Compound, Space group, experimental value, Functional, V/N [Å³ per atom]
PbTe, "P6_3/mmc, hexagonal", PbTe (Fm-3m): volume 33.90 Å³/atom (diffraction), r2SCAN meta-GGA, 35